DFT results

HSE predicts that As2Cu2EuSr [P-3m1] has a V/N of 22.3 Å³ per atom.

r²SCAN gives W5Mo [Cmmm] a V/N of 15.9 Å³ per atom.

r2SCAN+rVV10 predicts that dialuminum tritelluride [R-3m] has a V/N of 27.3 Å³ per atom.

N12 gives Ag2AuIn [P4/mmm] a V/N of 18.5 Å³ per atom.

HSE predicts that BeHg2MgTe4 [I-42m] has a V/N of 31.2 Å³ per atom.

BLYP predicts that VTaCN [P-6m2] has a V/N of 12.1 Å³ per atom.

HSE predicts that CuPtVW [Pmmm] has a V/N of 13.8 Å³ per atom.

GGA-PBEsol gives MgZrRuAg [P4mm] a V/N of 17.5 Å³ per atom.

MACE-MPA-0 (machine-learned potential) gives In3MgSr2 [Cm] a V/N of 30.3 Å³ per atom.

GGA-PBEsol gives LaRhF6 [R-3] (remark: doubtful) a V/N of 17.5 Å³ per atom.

PET-OMAD-S (machine-learned potential) predicts that AISe [R-3m] (uniaxially strained by +0.75% along [1-100]) has a V/N of 21.7 Å³ per atom. As measured, unstrained AgInSe2 (I-42d) has a volume of 27.27 Å³/atom (diffraction).

MS2 predicts that hexagonal diamond elemental tin has a V/N of 34.8 Å³ per atom. Experimentally, Sn (I41/amd) has a volume of 27.06 Å³/atom (298 K, diffraction).

HSE gives InGa2AlSb4 [Amm2] (-3% biaxial strain in the (100) plane) a V/N of 29.3 Å³ per atom.

MACE-MPA-0 (machine-learned potential) gives Ni2RhSn [P4/mmm] a V/N of 13.8 Å³ per atom.

PET-MAD-S 1.6 (machine-learned potential) gives TiO2 [Pna21] a V/N of 23.0 Å³ per atom. In experiments on TiO2 (P42/mnm), the volume is 10.39 Å³/atom (diffraction).

r2SCAN+rVV10 gives AuCs3I2 [I4/mmm] a V/N of 53.3 Å³ per atom.

r²SCAN gives Ga3InN6Sc2 [Pm] a V/N of 10.6 Å³ per atom.

rev-vdW-DF2 predicts that Ti2WNbRu4 [P4/mmm] has a V/N of 14.9 Å³ per atom.

GGA-PBEsol gives AuCaCsTe2 [Cmme] a V/N of 38.0 Å³ per atom.

r²SCAN predicts that N2O3Ti3 [Cmcm] has a V/N of 11.4 Å³ per atom.

WC gives Au2LaSn2Sr [C2/m] a V/N of 26.3 Å³ per atom.

GGA-PBEsol gives GaRu6Sn4Zn [P6/mmm] a V/N of 18.5 Å³ per atom.

HSE predicts that SnTi2O [Cmmm] has a V/N of 15.5 Å³ per atom.

MACE-MPA-0 (machine-learned potential) gives CdPt5 [P4/mmm] a V/N of 16.2 Å³ per atom.

rigid-ion Morse (force field) gives Ti3SnO8 [P-43m] a V/N of 10.4 Å³ per atom.

PET-OMat-S (machine-learned potential) gives ordered Mg0.2Zn0.8S0.2Se0.8 [R3m] (at 1.5 GPa) a V/N of 23.0 Å³ per atom.

r²SCAN predicts that Al3Co2Mo [P4/mmm] has a V/N of 12.5 Å³ per atom.

r²SCAN predicts that strontium dioxide [Cmcm] has a V/N of 17.4 Å³ per atom. Experimentally, SrO2 (I4/mmm) has a volume of 13.76 Å³/atom (diffraction).

r²SCAN predicts that Ir3Nd2Pt [R-3m] has a V/N of 18.7 Å³ per atom.

AM05 gives ordered In0.5Al0.5Au [P4/mmm] a V/N of 18.3 Å³ per atom.

GGA-PBEsol predicts that orthorhombic CZSiS (uniaxially strained by +2.25% along [001]) has a V/N of 17.7 Å³ per atom. When unstrained Cu2ZnSiS4 (Pmn21) is measured, the volume is 18.26 Å³/atom (296 K, diffraction).

GGA-PBEsol gives CCo2MgNi [P4/mmm] a V/N of 10.4 Å³ per atom.